CaMnTe2 (C2/m), -2.25% uniaxial strain parallel to [010]
functional: SevenNet-l3i5 (machine-learned potential)
volume: 29 Å3/atom

beta-quartz SiO2, biaxially strained by -1.2% in the (10-10) plane
functional: PET-OMat-S (machine-learned potential)
volume: 14 Å3/atom
experimental value: unstrained SiO2 (P6222): volume = 13.23 Å³/atom (diffraction)

CaYAl8 (Cmmm), +1.2% uniaxial strain parallel to [010]
functional: PET-OMAD-S (machine-learned potential)
volume: 20 Å3/atom

Si (Pm-3m), at 10 GPa
functional: GFN1-xTB (tight binding)
volume: 16 Å3/atom
experimental value: Si (Fd-3m) at ambient pressure: volume = 20.02 Å³/atom (298 K, diffraction)

rock-salt BaS (Fm-3m), +1% biaxial strain in the (001) plane
functional: SevenNet-l3i5 (machine-learned potential)
volume: 34 Å3/atom
experimental value: unstrained BaS (Fm-3m): volume = 32.58 Å³/atom (diffraction)

W4Se3Te5 (P3m1)
functional: rev-vdW-DF2
volume: 24 Å3/atom

Sc3V3N8 (P-6)
functional: PBE
volume: 15 Å3/atom

Ru3Ge (Pm-3m)
functional: PBEsol
volume: 14 Å3/atom

Fe3CoB4 (Pm)
functional: PBEsol
volume: 8 Å3/atom

Si4CSn3 (Pm), +3% uniaxial strain parallel to [010]
functional: PET-MAD-S 1.6 (machine-learned potential)
volume: 22 Å3/atom

CuAlSiO4 (I2_12_12_1), P = 3 GPa
functional: PBEsol
volume: 11 Å3/atom

LaSi2TaO8 (I-4m2)
functional: PBE
volume: 12 Å3/atom

zinc-blende BeSe
functional: PBE
volume: 17 Å3/atom

NbW6 (Fmmm), -0.5% uniaxial strain parallel to [001]
functional: PBE
volume: 16 Å3/atom

NiIn2 (Fm-3m)
functional: r2SCAN
volume: 20 Å3/atom

GeZrSi2O8 (I-4m2)
functional: PBE
volume: 11 Å3/atom